crystal  symmetry  functional  volume [Å³ per atom]  experiment
Zr4PS5  F222  r2SCAN  20.8  -
barium arsenate  No. 166  HSE06  15.9  volume 15.63 Å³/atom (diffraction)
YHf2B6  P6/mmm  r2SCAN  10.6  -
Sr3Cu4Ag4  No. 71  r2SCAN  22.5  -
Cd24Zn7MnO32  Cm  r2SCAN  15.1  -
ordered Ge0.75Si0.25O2  No. 154  HSE06  13.8  -
MnFeSi  No. 156  r2SCAN  10.7  -
Nb5V3S20  Cm  r2SCAN+rVV10  19.2  -